Computed values

The (110) surface of LiCdBO3 (P-1) (4.4 Å film) was studied in hybrid DFT (HSE06), where its calculated smallest direct gap equals 4.062 eV.

Within DFT (PBEsol), the (001) surface of TiBi4 (C2/c) (6.8 Å film) (remark: doubtful: the gap is so narrow that the bands may be crossed or inverted) is found to have a calculated smallest direct gap of 0.071 eV.

Ca2BiF (P2_1/c) was studied in hybrid DFT (HSE06), where its calculated smallest direct gap equals 1.469 eV.

Within HSE06@PBE, the (11-20) surface of GeS (R3m) (9.4 Å film) is found to have a calculated smallest direct gap of 1.268 eV. As measured, bulk GeS (Pnma) has a smallest direct gap of 1.6 eV (single crystal, room-temperature absorption).

Within HISS, KCd2F5 (Immm) is found to have a calculated smallest direct gap of 6.997 eV.

A nanosheet of BiIn2SbTe6 (Pm) (number of layers: 1) was studied in r2SCAN+D3(BJ), where its calculated smallest direct gap equals 0.922 eV.

PdNiTe(0 1 0) surface (Pnma) (3.7 Å thick film) was studied in hybrid DFT (HSE06), where its calculated smallest direct gap equals 0.504 eV.

Within PBEsol+D3, a sheet of LaH2Cl (R-3m) (1 layer) is found to have a calculated smallest direct gap of 2.549 eV.